DFT results

compound  space group  case  theory  result  lab value
orthorhombic Pb2ZrTiO6  No. 25  biaxial ε∥ = +1%, (001) plane  r²SCAN  unit-cell edge length a 4.072 angstrom; unit-cell edge length b 8.059 angstrom; cell parameter along the c axis 4.232 angstrom; ρ 7.765 g/cm^3; average nearest-neighbour interatomic distance 2.046 angstrom; minimum distance from O to its nearest neighbors 1.765 angstrom  -
W2TaMoP4  P-6m2  -  GGA-PBE  unit-cell edge length a 3.257 angstrom; cell parameter along the c axis 25.98 angstrom; ρ 10.70 g/cm^3; average nearest-neighbour interatomic distance 2.476 angstrom  -
tetragonal Nb3MoCo12  No. 123  -  GGA-PBE  unit-cell edge length a 7.238 angstrom; cell parameter along the c axis 3.615 angstrom; ρ 9.486 g/cm^3; average nearest-neighbour interatomic distance 2.533 angstrom  -
Ti2VTa2C5  R-3m  -  r²SCAN  unit-cell edge length a 3.083 angstrom; cell parameter along the c axis 37.56 angstrom; ρ 9.165 g/cm^3; average nearest-neighbour interatomic distance 2.168 angstrom; minimum distance from C to its nearest neighbors 2.126 angstrom; largest C–ligand distance in the first coordination shell 2.208 angstrom  -
Cr3Si-type Nb3Sb  -  -  GGA-PBE  unit-cell edge length a 5.285 angstrom; ρ 9.011 g/cm^3; average nearest-neighbour interatomic distance 2.720 angstrom; minimum distance from Nb to its nearest neighbors 2.642 angstrom; largest Nb–ligand distance in the first coordination shell 3.236 angstrom  a = 5.26 Å (powder), density 9.126 g/cm³ (β-W)
orthorhombic W2MoO9  No. 65  -  GGA-PBEsol  unit-cell edge length a 7.384 angstrom; unit-cell edge length b 12.77 angstrom; cell parameter along the c axis 3.793 angstrom; ρ 5.641 g/cm^3; average nearest-neighbour interatomic distance 1.897 angstrom  -
tetragonal LaLuAl2O6  No. 121  [110] axis strained uniaxially by -2%  GGA-PBE  unit-cell edge length a 5.266 angstrom; cell parameter along the c axis 7.623 angstrom; ρ 7.290 g/cm^3; average nearest-neighbour interatomic distance 2.001 angstrom; minimum distance from La to its nearest neighbors 2.494 angstrom; largest La–ligand distance in the first coordination shell 2.920 angstrom  -
monoclinic InAl3O6  No. 8  biaxial ε∥ = +1.6%, (001) plane  GGA-PBEsol  unit-cell edge length a 11.22 angstrom; unit-cell edge length b 3.018 angstrom; cell parameter along the c axis 6.257 angstrom; ρ 4.754 g/cm^3; average nearest-neighbour interatomic distance 1.864 angstrom; minimum distance from In to its nearest neighbors 2.020 angstrom  -